First-principles data

According to r²SCANh, CuO3Pd (Cmmm) has an atomic volume of 10.4 Å³/atom.

According to r2SCAN meta-GGA, GeSbZr (P4/nmm) has an atomic volume of 21.2 Å³/atom.

According to r2SCAN meta-GGA, Ta4Sn2GeC2 (P-6m2) has an atomic volume of 16.2 Å³/atom.

At the r2SCAN meta-GGA level, Ca7F48Ge8Sn (R3) shows an atomic volume of 14.3 Å³/atom.

At the r2SCAN meta-GGA level, Cd4NiTi4 (I4/mmm) shows an atomic volume of 17.8 Å³/atom.

At the r²SCAN+rVV10 level, AgZnAlTe3 (C2221) shows an atomic volume of 29.5 Å³/atom.

According to r2SCAN meta-GGA, LaNi8PrRu2 (Pmma) has an atomic volume of 14.8 Å³/atom.

According to r2SCAN meta-GGA, AlIPd4Zn (P4/mmm) has an atomic volume of 18.1 Å³/atom.

At the r2SCAN meta-GGA level, Ta5Pt2 (I4/mmm) shows an atomic volume of 17.3 Å³/atom.

At the r2SCAN meta-GGA level, Ag5CuO8V2 (P1) shows an atomic volume of 13.9 Å³/atom.

According to r2SCAN meta-GGA, N16O9WZr15 (R3) has an atomic volume of 13.0 Å³/atom.

According to r2SCAN meta-GGA, CuGaO8RbSb2 (Pm) has an atomic volume of 12.7 Å³/atom.

According to r2SCAN meta-GGA, CoLaN (P42/mmc) has an atomic volume of 16.6 Å³/atom.

According to r2SCAN meta-GGA, As6KTi5 (R-3m) has an atomic volume of 19.4 Å³/atom.

At the r2SCAN meta-GGA level, AgLa2O2P (P3m1) shows an atomic volume of 19.9 Å³/atom.

At the r2SCAN meta-GGA level, Ca6LiNb16O32 (P2) shows an atomic volume of 12.5 Å³/atom.

According to r2SCAN meta-GGA, Bi4NaRe16Ta14Ti4 (P4/mmm) has an atomic volume of 18.1 Å³/atom.

At the r2SCAN meta-GGA level, RhAs2 (P21/c) shows an atomic volume of 17.5 Å³/atom.

At the r2SCAN meta-GGA level, scandium(III) molybdate (Sc2Mo3O12) (P-421m) shows an atomic volume of 15.1 Å³/atom.

At the r2SCAN meta-GGA level, Pd17Sr7 (P-43m) shows an atomic volume of 19.7 Å³/atom.

At the r2SCAN meta-GGA level, Al8F48InNa6Rb17 (R3m) shows an atomic volume of 15.1 Å³/atom.

When SiC (24-layer polytype, R3m) is measured, the volume is 10.37 Å³/atom (diffraction). At the r2SCAN meta-GGA level, carborundum (SiC) (P-3m1) (spin polarization neglected) shows an atomic volume of 10.4 Å³/atom.

At the r2SCAN meta-GGA level, C2PbTaTi2 (P63/mmc) shows an atomic volume of 14.0 Å³/atom.

At the DFT (PBEsol) level, Nb3Pd7Te2 (Immm) shows an atomic volume of 18.4 Å³/atom.